rev-vdW-DF2 predicts that SiSe3 (P21/m) has an average DOS within approximately ±0.2 eV of the Fermi level of 0.258 states/eV per atom.
r²SCAN+rVV10 gives tetragonal O7 Pb1 Sr3 Ti1 (No. 107) a ΔHf of -2.75 eV/atom.
DFT (r2SCAN) predicts that La3YIn4 (P4/mmm) (+3% uniaxial strain along [100]) has a cell volume per atom of 29.9 Å³/atom.
hybrid DFT (HSE06) predicts that gamma-Ba4Ta2O9 (No. 176) (uniaxial strain ε = +2.4% along [1-100]) has a calculated bandgap energy of 5.59 eV.
DFT (PBEsol) gives FeSi-type chromium monogermanide (at a pressure of 9 GPa) a cell volume per atom of 12.4 Å³/atom.
DFT (r2SCAN) predicts that cubic Cu1 Ir3 N1 (No. 221) has a cell volume per atom of 13.0 Å³/atom.
When AgGaS2 (I-42d) is measured, the volume is 21.30 Å³/atom (diffraction). PET-OMAD-S (machine-learned potential) predicts that tetragonal silver thiogallate has a cell volume per atom of 21.0 Å³/atom.
DFT (PBEsol) predicts that orthorhombic Cu1 Ga2 Hf1 (No. 63) (at a pressure of 8 GPa) has an average DOS within approximately ±0.2 eV of the Fermi level of 0.449 states/eV per atom.
DFT-LDA predicts that cubic Ag1 Pd2 Zn1 (No. 225) has a ΔHf of -0.32 eV/atom.
Experimentally, TiTe2 (P-3m1) has a formation enthalpy of -50.9 kcal/mol. r²SCAN+D3(BJ) predicts that hexagonal TiTe2 (titanium ditelluride) (No. 194) has a ΔHf of -0.72 eV/atom.
DFT (PBEsol) gives BeSe2 (C2/m) (at 2 GPa) a cell volume per atom of 18.0 Å³/atom.
rVV10 predicts that tetragonal Ag3 Au1 Ti4 Zr4 (No. 107) has an average DOS within approximately ±0.4 eV of the Fermi level of 0.951 states/eV per atom.
EAM (force field) predicts that hexagonal Co1 Ni1 Pd2 (No. 187) has a bulk modulus B of 164 GPa.
hybrid DFT (HSE06) predicts that rhombohedral Ag3 Bi2 Na3 (No. 166) has a calculated minimum direct band gap of 0.843 eV and an optical transition energy (median) of 2.336 eV.
rVV10 predicts that monoclinic Te6 Ti1 V1 Zr1 (No. 8) ((001) biaxial strain, ε = -0.8%) has an average DOS within approximately ±0.2 eV of the Fermi level of 0.600 states/eV per atom, a spin polarisation in the vicinity of the Fermi level of 56.82 %, a largest atomic spin magnetic moment of 1.572 μ_B, a strain energy of 0.784 meV per atom and an average in-plane normal stress (+ tensile, − compressive) of -0.594 GPa.
SevenNet-0 (machine-learned potential) predicts that rhombohedral Bi1 Cd2 In1 O6 (No. 146) has a bulk modulus B of 125 GPa.
DFT (PBEsol) gives Ni2AuTe6 (P-31m) a frequency of the lowest Γ-point optical mode (negative values denote imaginary frequencies) of 62.79 cm-1.
PET-MAD-S 1.6 (machine-learned potential) predicts that CaLaLiSSe2 (Cmcm) (remark: without LO-TO splitting) has a highest Γ-point phonon frequency of 417 cm-1.
OFR2 gives tetragonal Fe2 Mn4 Pb1 Sn1 (No. 115) (remark: not the ground state; doubtful: the cells may be in different spin or electronic states, so their differences needn't come from the stated change) an average DOS within approximately ±0.2 eV of the Fermi level of 0.891 states/eV per atom, a spin polarisation in the vicinity of the Fermi level of -14.28 % and a largest atomic spin magnetic moment of 2.998 μ_B.
DFT (r2SCAN) gives rhombohedral Fe1 O6 Zn1 Zr2 (No. 146) a ΔHf of -2.75 eV/atom.
GW (G0W0 from PBEsol) gives monoclinic In4 S4 Si1 (No. 9) (uniaxial strain ε = +2% along [010]) a calculated minimum direct band gap of 1.021 eV.
PET-MAD-S 1.6+D3(BJ) (machine-learned potential) predicts that cubic As2 Cl1 F1 H8 (No. 216) has a frequency of the lowest Γ-point optical mode (negative values denote imaginary frequencies) of -115.3 cm-1.
PBE0 predicts that monoclinic C6HF2N3O6 (No. 5) has a calculated bandgap energy of 5.00 eV.
DFT (r2SCAN) predicts that rhombohedral Pd3 Te8 (No. 148) (at a pressure of 8 GPa) has a volumetric strain of -8.979 %.